DFT results

ordered In₃P₀.₅Sb₀.₅Bi₂ (space group #156); LAK; formation energy -0.18 eV per atom
BeMg3Te4 (space group P-43m); HSE06; formation energy -0.86 eV per atom
lithium strontium phosphide (Li₄SrP₂) (space group #166); LDA; formation energy -0.89 eV per atom
L10 CuAu, uniaxial strain ε = +1% along [110]; rVV10+SOC; mean atomic volume 15.3 Å³/atom; vs measured: unstrained CuAu (P4/mmm): volume 14.39 Å³/atom (diffraction)
VWGe₂Si₂ (space group #8); PBEsol+DMFT; largest local d moment surviving at long times in the paramagnet 0.205 μB; instantaneous d-shell moment (maximum over sites) 1.838 μB; QP mass enhancement 1.152
stibnite Sb₂S₃ (space group #62); rVV10; mean atomic volume 25.5 Å³/atom; vs measured: volume 24.25 Å³/atom (173 K, diffraction)
PdNi2Al (space group P4/mmm); r2SCAN; near-Fermi-level density of states (DOS, window half-width ≈ 0.2 eV) 0.607 states/eV per atom; average electron speed at the Fermi level 3.235 10⁵ m/s; electron spin polarization in an energy window around EF -65.17 %; largest single-site spin moment (m_max) 0.448 μB
ordered PbSnS₁.₅Se₀.₅ (space group #8); N12; formation energy -0.40 eV per atom
Ba2LaRuO6 (space group P-1); r2SCAN (remark: not the ground state; without LO-TO splitting); highest Γ-point phonon frequency 740 cm-1
Al₃P₂As (space group #119); PBEsol; ε(0) 10.9
GaTa₄GeC₂ (space group #187); PBEsol; frequency of the lowest Γ-point optical mode (negative values denote imaginary frequencies) 69.90 cm-1; ρab (phonon-limited, 300 K) 13.81 micro-ohm cm; phonon-limited resistivity along the c axis at 300 K 56.73 micro-ohm cm; electron-phonon coupling strength λ 0.380; mean free path le of conduction electrons at 300 K 7.688 nm
V (space group Im-3m), +1.5% uniaxial strain along [111]; PET-OMAD-S (machine-learned potential); mean atomic volume 12.9 Å³/atom; vs measured: unstrained V (Im-3m): volume 13.72 Å³/atom (diffraction)